Simulation summary

DFT (PBEsol) gives ZrNbTa2Si4 in Pmmm a volume of 16 Å³/atom. DFT (PBE) predicts that LiAu$_{2}$Sb$_{2}$ in I4/mmm, #139 (at p = 2 GPa) (remark: doubtful) has a volume of 24 Å³/atom. LAK gives CoGe in F$\bar{4}$3m, #216 a volume of 19 Å³/atom. SevenNet-l3i5 (machine-learned potential) gives spinel Zn$_{2}$SiO$_{4}$ a volume of 10 Å³/atom. Experimentally, Zn2SiO4 (R-3) has a volume of 12.42 Å³/atom (diffraction). WC predicts that Hf4ZrO10 in C2/m (at 2.5 GPa) has a volume of 11 Å³/atom. RPBE predicts that AgIr$_{3}$Ni$_{2}$ in P3m1, #156 has a volume of 14 Å³/atom. PBE+U predicts that La4TiCr2O12 in R-3 has a volume of 12 Å³/atom. DFT (PBEsol) gives Mg2MnSe3 in C2/m a volume of 20 Å³/atom. GFN1-xTB (tight binding) gives wurtzite CuCl in P6$_{3}$mc, #186 a volume of 21 Å³/atom. In experiments on it, the volume is 21.25 Å³/atom (diffraction). PET-OMat-S (machine-learned potential) gives MoV$_{3}$Se$_{8}$ in C2/m, #12 (under biaxial strain of -1.6% in the (001) plane) a volume of 19 Å³/atom. PET-OMat-S (machine-learned potential) predicts that TaNbCo$_{6}$ in P4/mmm, #123 has a volume of 12 Å³/atom. SCAN gives alpha-GeTe (under uniaxial strain of +1.5% in the [11$\bar{2}$0] direction) a volume of 27 Å³/atom. As measured, unstrained GeTe (Fm-3m) has a volume of 27.27 Å³/atom (diffraction).